Calculated properties

- antimony trisulfide (space group R-3m, rhombohedral): rVV10 cell volume per atom 25.1 Å3/atom [measured: Sb2S3 (Pnma): volume 24.41 Å³/atom (diffraction)]